We ran r²SCAN on Tl₂Cu₂ZrTe₄ (thallium copper zirconium telluride) [C222] (ISPIN = 1) and found that its atomic volume is 30.1 A^3/atom.
We ran r²SCAN+rVV10 on cubic K₂TeBr₆ [Fm3̄m] and found that its calculated density is 3.80 g/cm^3, its energy relative to competing phases is 23 meV/atom and its atomization energy per atom is 2.60 eV/atom.
When K₂LiBN₂ [I4/mmm] is calculated with r²SCAN, the E_form is -0.61 eV/atom.
When intermetallic Rh₄CuAl₃ [Pmmm] is calculated with r²SCAN, the bulk modulus is 214 GPa.
We ran r²SCAN+U on KF [Fm-3m] and found that its atomic volume is 18.8 A^3/atom. In experiments on it, the volume is 19.11 Å³/atom (diffraction).
When TlCoF₆ (thallium cobalt fluoride) [P1̄] is calculated with r²SCAN+U, the atomic volume is 13.5 A^3/atom.
When Ti₃O₄ (titanium oxide) [I4̄3d] is calculated with PBE, the calculated density is 5.32 g/cm^3, the energy relative to competing phases is 375 meV/atom, the atomization energy per atom is 6.47 eV/atom and the density of states at the Fermi energy is 0.53 per eV per atom.
We ran r²SCAN+U on CsVP₂O₇ [P2₁/c] (remark: the magnetic order is undecided) and found that its max. atomic moment is 1.55 μB, its saturation magnetisation μ_0M_s is 0.15 T and its energy change from FM to the most stable non-FM ordering is 1 meV per magnetic atom.
We ran r²SCAN on La₂MnFe₃Si₄ (lanthanum manganese iron silicide) [C222] and found that its calculated density is 5.83 g/cm^3, its energy relative to competing phases is 32 meV/atom, its atomization energy per atom is 4.88 eV/atom and its density of states at the Fermi energy is 0.49 per eV per atom.
We ran PBE on Mo9P [Pmm2] and found that its net spin moment is 0.00 μB per atom.
When ScTaVB₆ (scandium tantalum vanadium boride) [P6̄m2] (ISPIN = 1) is calculated with r²SCAN, the atomic volume is 8.9 A^3/atom.
We ran r²SCAN on KNi4Be2As2 [P4/mmm] and found that its E_form is -0.42 eV/atom.
We ran HSE06 on KCuO (potassium copper oxide) [I4/mmm] and found that its E_form is -1.02 eV/atom.
When CsCoFeF₇ (cesium cobalt iron fluoride) [P4/n] is calculated with r²SCAN+rVV10, the max. atomic moment is 3.95 μB, the saturation magnetisation μ_0M_s is 0.00 T and the energy change from FM to the most stable non-FM ordering is -127 meV per magnetic atom.
We ran PBE on GeTa₂O₇ [Cc] and found that its atomic volume is 12.9 A^3/atom.
When K₂Cu₂NiO₄ (potassium copper nickel oxide) [C2/m] is calculated with r²SCAN, the max. atomic moment is 0.51 μB, the saturation magnetisation μ_0M_s is 0.00 T and the energy change from FM to the most stable non-FM ordering is -132 meV per magnetic atom.
We ran HSE06 on CuAlS₂ (copper aluminum sulfide) [Pmc2₁] and found that its calculated direct band gap is 2.93 eV. Experiment gives CuAlS2 (chalcopyrite, I-42d) a band gap of 3.5 eV (298 K).
We ran r²SCAN on BaSrZnWO6 [F-43m] and found that its ε_elec from r2SCAN is 4.47.
We ran r²SCAN+rVV10 on zinc-blende MnSe and found that its calculated density is 4.53 g/cm^3 and its atomization energy per atom is 3.99 eV/atom. As measured, MnSe (Fm-3m) has a density of 5.55 g/cm³ (288 K) and a cohesive energy of 3.52 eV per atom (heats of formation).
We ran HSE06 on Sr₂Sc₂B₂O₅(BO₃)₂ [P1̄] and found that its calculated direct band gap is 6.50 eV.
When SrIr₂Pt₂Si₄ (strontium iridium platinum silicide) [P4₂mc] is calculated with r²SCAN, the E_form is -0.70 eV/atom.
When CsCl-type CsI is calculated with r²SCAN+rVV10, the calculated density is 4.62 g/cm^3, the energy relative to competing phases is -305 meV/atom and the atomization energy per atom is 2.92 eV/atom. When CsI (Pm-3m) is measured, the density is 4.5 g/cm³ (CsCl type, single crystal) and the cohesive energy is 2.68 eV per atom.
We ran r²SCAN+U on AlCrF₅ (aluminum chromium fluoride) [C2/c] and found that its E_form is -3.37 eV/atom.
We ran r²SCAN on SrCaFe2O5 [Pmc21] and found that its E_form is -2.40 eV/atom.
We ran r²SCAN+U on Cr₇V₃O₁₆ (chromium vanadium oxide) [P1] (remark: the magnetic order is undecided) and found that its max. atomic moment is 2.41 μB, its saturation magnetisation μ_0M_s is 0.32 T and its energy change from FM to the most stable non-FM ordering is -12 meV per magnetic atom.
We ran r²SCAN on Cs2O2 [Cmce] and found that its E_form is -1.13 eV/atom. In experiments on Cs2O2 (Immm), the formation enthalpy is -497.87 kJ/mol, or -1.29 eV/atom (298.15 K).
We ran PBE on Hf₃Ge₂B₄ [P3̄m1] and found that its calculated density is 10.27 g/cm^3, its energy relative to competing phases is 115 meV/atom, its atomization energy per atom is 6.46 eV/atom and its density of states at the Fermi energy is 0.22 per eV per atom.
When Li2GeTeO6 [R3] is calculated with r²SCAN, the calculated density is 4.96 g/cm^3, the energy relative to competing phases is -19 meV/atom and the atomization energy per atom is 4.38 eV/atom.
When intermetallic K₂MgSn [P6₃/mmc] is calculated with PBE, the net spin moment is 0.00 μB per atom.
When ZnMoN₂ (zinc molybdenum nitride) [P6₃/mmc] is calculated with r²SCAN, the shear modulus of elasticity is 121 GPa and the modulus of elasticity is 317 GPa.
When Sn₂(BF₄)F₃ [C2/m] is calculated with r²SCAN+rVV10, the net spin moment is 0.00 μB per atom.
When Cs₆OTeBr₂ [R3] is calculated with r²SCAN+rVV10, the E_form is -1.46 eV/atom.